B3LYP predicts that B1 lithium hydride (on the r2SCAN structure) has a calculated Eg (direct) of 4.75 eV.
HSE06+D3 predicts that BaTi4O9 [Pmmn] has a calculated Eg (direct) of 4.81 eV.
revTPSS gives InVO4 [Cmcm] a calculated Eg (direct) of 3.24 eV.
LAK gives alpha-zinc phosphide [P42/nmc, No. 137] a calculated Eg (direct) of 0.98 eV. In the lab, it shows a band gap of 1.5 eV (300 K, direct).
HISS predicts that alpha-beryllium oxide (on the r2SCAN structure) has a calculated Eg (direct) of 10.85 eV. In experiments on BeO (P63mc), the band gap is 10.5 eV.
RPBE predicts that zhangpeishanite (barium fluorochloride) has a calculated Eg (direct) of 5.66 eV.
HSEsol predicts that MnGeO3 [Pbca] has a calculated Eg (direct) of 2.70 eV.
r²SCAN0 gives chalcopyrite silver indium telluride (on the r2SCAN+rVV10 structure) a calculated Eg (direct) of 1.83 eV. Experimentally, AgInTe2 (I-42d) has a smallest direct gap of 1.12 eV (300 K, absorption).
PBE0 gives rock-salt chromium nitride [Fm-3m, No. 225] a calculated Eg (direct) of 2.54 eV.
CAM-B3LYP gives zero-dimensional perovskite tetracesium lead hexabromide (on the r2SCAN+rVV10 structure) a calculated Eg (direct) of 7.44 eV. Experimentally, it has an optical gap of 3.94 eV (single crystal, 295 K, optical absorption).
G0W0@r²SCAN predicts that YSAG (yttrium scandium aluminum garnet) (on the r2SCAN structure) has a calculated Eg (direct) of 7.04 eV. When Y3Sc2Al3O12 (Ia-3d) is measured, the band gap is 6.0 eV (garnet, 298 K).
HSE06 hybrid DFT predicts that tetragonal CsPb2Br5 [I4/mcm, No. 140] (on the r2SCAN+rVV10 structure) has a calculated Eg (direct) of 4.11 eV.